Computed values

At the DD-r2SCANH level, MgSiF6 (space group Fm-3m) shows a theoretical band gap of 14.70 eV.
At the MACE-MPA-0 (machine-learned potential) level, Be2HgZnSe4 (space group Cm) shows a volume of 22.0 Å³/atom.
At the HSE06 level, NiSi (space group P63/mmc) shows a volume of 12.4 Å³/atom. In experiments on NiSi (Pnma), the volume is 12.10 Å³/atom (diffraction).
At the r2SCAN+SOC level, Ti3GeTe8 (space group P2) shows a density of states within about 0.4 eV of the Fermi level of 0.569 states/eV per atom.
At the GGA-PBEsol level, TaV (space group Pm-3m) (1 + 1 superlattice) shows a volume of 15.3 Å³/atom.
According to optB88-vdW, Pb2TeBr2 (space group R-3m) has a mean electron effective mass of 0.24 m_e.
According to r2SCAN+rVV10, Sc4AsS3 (space group I4/mmm) has a volume of 18.2 Å³/atom.
At the LDA level, Cu3Pt (space group Pm-3m) shows a density of states within about 0.2 eV of the Fermi level of 0.488 states/eV per atom and a mean Fermi velocity of 4.977 10⁵ m/s.